Q: What does GW (G₀W₀@r2SCAN) give for monoclinic CsRb5Au2Br4 (C2/m, No. 12) ((001) in-plane biaxial strain of -1%)?
A: The computed energy band gap is 5.51 eV.

Q: What does HSE12s give for orthorhombic ZnSc2In (Pmmm, No. 47)?
A: The computed energy band gap is 0.00 eV.

Q: What does HSE06 hybrid DFT give for tetragonal Ca4AsSbO (I4mm, No. 107)?
A: The computed energy band gap is 1.83 eV.

Task: estimate the r2SCAN+D3(BJ)-ATM result for monoclinic scandium orthoniobate (ScNbO4) (C2/m, No. 12) (keeping the AlNbO4 lattice).
Answer: computed energy band gap 4.05 eV
When ScNbO4 (P2/c) is measured, the optical gap is 4.8 eV (from a fit with excitons, not a Tauc plot, at room temperature, by diffuse reflectance, on a powder).

Q: What does HSE12s give for spinel nickel orthogermanate (P = 16 GPa)?
A: The computed energy band gap is 4.90 eV.

Task: estimate the r2SCAN+rVV10 result for trigonal Sn2PtS5Se (P3m1, No. 156).
Answer: computed energy band gap 0.92 eV

Task: estimate the SG4 result for monoclinic Cu2CdGeSeTe3 (Cm, No. 8) ((001) in-plane biaxial strain of -0.75%).
Answer: computed energy band gap 0.00 eV

Q: What does HSE12s give for HfMnAu4 (P4/mmm) (at 16 GPa)?
A: The computed energy band gap is 0.00 eV.

Task: estimate the HSE06 hybrid DFT result for B5PAsSb3 (R3m).
Answer: computed energy band gap 1.13 eV

Task: estimate the HSE06 hybrid DFT result for Hf2Pt2ZnHg (C2/m).
Answer: computed energy band gap 0.00 eV

Task: estimate the rSCAN result for L12 CrPd3 (remark: not the ground state).
Answer: computed energy band gap 0.00 eV

Task: estimate the HSE06 hybrid DFT result for hexagonal KGaGe (P63/mmc, No. 194) (keeping the KGaSi lattice).
Answer: computed energy band gap 0.63 eV

Q: What does HSE06 hybrid DFT give for corundum-type In2O3 (R-3c) (-1.5% biaxial strain in the (11-20) plane)?
A: The computed energy band gap is 2.81 eV.
In the lab, unstrained In2O3 (corundum (α), R-3c) shows an optical gap of 3.7 eV.

Task: estimate the r2SCAN meta-GGA result for monoclinic Co2SbAsS2 (P21, No. 4).
Answer: computed energy band gap 0.76 eV

Task: estimate the DFT-LDA result for rhombohedral KScTe2 (R3m, No. 160).
Answer: computed energy band gap 0.64 eV

Task: estimate the RS-DDH result for monoclinic Cs2Au6Se3S (Cm, No. 8) (keeping the Fr2Au6Se3S lattice).
Answer: computed energy band gap 2.76 eV